DFT results

At the DD-RSH-CAM with spin-orbit coupling level, tetragonal MgCdSi2As4 [I-4, tetragonal] shows a calculated band gap E_g of 1.9 eV.
According to r²SCAN, Ta2N [P4/nmm] has a B_0 of 287 GPa. In the lab, Ta2N (phase not stated) shows a bulk modulus of 360 GPa.
According to a hydrogen-like model (on r²SCAN's band mass), interstitial Na (Na_i) in monoclinic Cd2Ge2AsP3 [C2, monoclinic] (remark: a hydrogen-like estimate) has a depth of the donor charge transition level from the CBM of 0.01 eV and a depth of the deepest CTL from the closest band edge of 0.01 eV.
At the r²SCAN level, monoclinic Y2Fe2Ga2C [C2/m, monoclinic] shows a ρ of 6.21 g/cc, an energy relative to competing phases of 21 meV atom⁻¹, an atomization energy per atom of 4.87 eV per atom and a DOS at E_F of 0.56 per eV per atom.
At the r²SCAN+U level, a neutral O vacancy defect (Va_O) in cubic hafnium pyrovanadate [Pa-3, cubic] shows a change in total supercell magnetisation on introducing a vacancy of 2 μ_B.
At the r²SCAN+rVV10 level, monoclinic calcium diantimonide (CaSb2) [P2_1/m, monoclinic] shows a volume of 29 Å³ per atom.
According to r²SCAN, L10 MnIr [P4/mmm, tetragonal] has a minimum site-exchange energy of two unlike atoms of 1.31 eV.
At the r²SCAN level, Fe2Co2Al [R-3m] shows a total magnetic moment per atom of 1.7 μB per atom.
According to r²SCAN+rVV10, hexagonal Sc2BiSe [P6_3/mmc, hexagonal] has a formation energy per atom of -1.3 eV per atom.
At the r²SCAN level, monoclinic Ta11Ga4 [P2/m, monoclinic] shows a calculated band gap E_g of 0.0 eV.
According to r²SCAN+U, triclinic NiMnV4O12 [P-1, triclinic] has a volume of 11 Å³ per atom.
At the r²SCAN+rVV10 level, tetragonal AgCd8Zn7Sn16Sb32 [P-4, tetragonal] shows a ρ of 5.75 g/cc, an energy relative to competing phases of 14 meV atom⁻¹, an atomization energy per atom of 2.71 eV per atom and a DOS at E_F of 0.14 per eV per atom.
At the r²SCAN level, rhombohedral Mg2Cu3Zn [R-3m, rhombohedral] shows a total magnetic moment per atom of 0.0 μB per atom.
At the r²SCAN+rVV10 level, orthorhombic BaIn2Te2S2 [Cccm, orthorhombic] shows a volume of 33 Å³ per atom.
At the r²SCAN level, a (112)-oriented surface of orthorhombic Ti2Ge3Si [Pmma, orthorhombic] shows a work function φ of 4.4 eV.
According to the study of doping limits (r²SCAN, against HSE06's band edges), cubic Cd4B6O13 [I-43m, cubic] has an n-type pinning energy below the CBM of -0.31 eV and a p-type dopability limit above the valence band edge of 1.37 eV.
At the r²SCAN level, interstitial Ga in alpha-PbO2 [Pbcn] shows a Ga binding energy (one added atom) of 4.21 eV, an effective volume of one added gallium atom of 30.3 Å3 and a Δμ_tot of the cell upon incorporation of a single Ga atom of 0.00 μ_B.
At the r²SCAN level, a (021)-oriented surface of orthorhombic Ca2Cu3Ge5 [Ibam, orthorhombic] shows a work function φ of 4.0 eV.
At the r²SCAN level, the (103) surface of Y2Sc3Pd4Si6 [Immm] shows a surface energy of 1.5 J/m^2.
At the HSE06+D3 level, monoclinic Pb7MgTi12O32 [Cm, monoclinic] shows a calculated fundamental gap including spin–orbit effects of 2.76 eV, a ρ of 6.23 g/cc and an energy relative to competing phases of 64 meV atom⁻¹.
At the HSE06 level, triclinic CaBi6O4(PO4)4 [P-1, triclinic] shows a calculated minimum direct energy gap of 4.96 eV, a calculated fundamental gap including spin–orbit effects of 4.40 eV, a ρ of 6.80 g/cc and an energy relative to competing phases of -20 meV atom⁻¹.
At the r²SCAN level, hexagonal Mg3Pd [P6_3/mmc, hexagonal] shows a volume of 19 Å³ per atom. In experiments on Mg3Pd (P63cm), the volume is 19.39 Å³/atom (293 K, diffraction).
At the RPBE level, a (10-10)-oriented surface of Nb4AlC3 MAX phase shows an E_ads(O) from RPBE of -1.808 eV.
At the r²SCAN level, Ba15YZr4Ti12O48 [Cm] (remark: the magnetic order is undecided) shows a maximum on-site magnetic moment of 0.40 μ_B, a saturation magnetization of 0.01 T and an energy advantage of parallel spin alignment over the best alternative arrangement of -11 meV per magnetic atom.
According to r²SCAN+rVV10, hexagonal RbSc3Se4 [P6_3/mmc, hexagonal] has a modulus of elasticity in shear of 34 GPa and a Young's modulus (Y) of 86 GPa.
According to r²SCAN, tetragonal Pt5TlP [P4/mmm, tetragonal] has a total magnetic moment per atom of 0.0 μB per atom.
At the r²SCAN+rVV10 level, orthorhombic BaCaGe [Pnma, orthorhombic] shows a volume of 33 Å³ per atom.
According to r²SCAN, a (103)-oriented surface of tetragonal SrAu2Ga2 [P4/nmm, tetragonal] has a surface energy of 0.8 J/m^2.
According to r²SCAN, Zr2Tc3Si4 [P21/c] has a formation energy per atom of -0.8 eV per atom.
At the r²SCAN+rVV10 level, tetragonal Ti6ON2 [P4_2/mnm, tetragonal] shows a total magnetic moment per atom of 0.0 μB per atom.
At the band alignment in G0W0 (on r²SCAN's bands) level, the (10-11) surface of Sr3V2O8 [R-3m] (remark: about 2.0 eV more on a face of like energy; the crystal distorts in a learned potential) shows a G₀W₀ ionization energy (IE) of the lowest-energy facet of 6.45 eV and an electron affinity χ at the G_0W_0 level of 0.29 eV.
According to r²SCAN, orthorhombic UNiSi [Pnma, orthorhombic] has a total magnetic moment per atom of 0.0 μB per atom.